How well do first-principles methods describe Eu3O4Br (Cmcm)?

Formation energy
- calculated, PBE: -2.687 eV/atom
- calculated, r2SCAN: -2.962 eV/atom
- calculated, r2SCAN+rVV10: -3.024 eV/atom
- expt.: -2500 kJ/mol, or -3.24 eV per atom (formation enthalpy, give or take 0.028, at 298 K, from vapour pressures by Knudsen effusion)